Simulation summary

formula, space group, case, observed, method, remark, result
monoclinic KO3Cl (010) surface, -, 8.4 Å thick, -, PBE+D3, -, ionisation energy 6.68 eV
antifluorite Mg2Ge (111) surface, #225, 14.8 Å thick, "bulk Mg2Ge (antifluorite, Fm-3m): smallest direct gap = 1.64 eV (E0 transition at k = 0, tentative assignment, electroreflectance)", HSE06@PBE, -, calculated smallest direct gap 1.250 eV
ordered Na0.5Li0.5Cl (11-20) surface, #166, 11.3 Å thick, -, HSE06@PBE, -, calculated smallest direct gap 6.026 eV
Hf2TiMoSi8, P2, -, -, DFT (PBE), -, calculated band-gap energy 0.00 eV
B6N3AsP2 (10-10) surface, #157, 8.7 Å thick, -, DFT-LDA, -, ionisation energy 4.70 eV
B11 ZrAg (110) surface, -, 4.9 Å thick, -, DFT-LDA, doubtful: it includes the strain energy of another functional's geometry, surface energy per unit area 1.69 J/m²
HfZr2N3 (010) surface, #12, 9.6 Å thick, -, optB88-vdW, doubtful: it includes the strain energy of another functional's geometry, surface energy per unit area 3.00 J/m²
β-HgS (110) surface, #216, 4.2 Å thick, -, DFT (PBEsol), -, mean nearest-neighbour (NN) spacing 2.460 Å; height difference between the highest and lowest nuclei in the film 2.448 Å; separation of the closest pair of atoms 2.460 Å
NaBiTe2 (11-20) surface, #160, 10.5 Å thick, -, DFT-LDA, -, calculated band-gap energy 0.88 eV
RuAl2 (110) surface, #139, 17.7 Å thick, -, DFT (PBE), -, workfunction 4.27 eV
CrSBr, #59, -, "ordered moment = 3.09 μB (for Cr, at 1.8 K, by neutron diffraction, on a powder)", DFT-LDA, -, highest spin magnetic moment among all atomic sites 3.138 μ_B
Ga6Te3SeS2, -, free-standing 2D crystal, -, DFT (PBEsol), doubtful, conduction band minimum below the vacuum level 3.86 eV
diamond cubic Si, Fd-3m, "neutral Cu interstitial, 54-atom cell, from the pure elements", -, revPBE, -, formation energy E_f 1.51 eV
rock salt CaSe, #225, "substitutional As on the Se site (AsSe), 1-in-16 replacement", -, DFT (PBE), -, cell parameter a 5.969 Å; mean distance between the dopant and its 6 nearest neighbours 2.988 Å; lattice volume change on a per-atom basis 0.231 %
SiTe2, P-3m1, "sheet, 3 layers", -, PBE+D3(BJ), -, D(E) averaged from about 0.2 eV below to about 0.2 eV above EF 0.472 states/eV per atom
Mg2ZnO3, #187, "substitutional In on the Mg site (InMg) (site 3 of 3), 1-in-16 replacement", -, AM05, -, calculated largest spacing between adjacent energy levels near the Fermi level 1.766 eV; calculated E_LUMO − E_HOMO 0.000 eV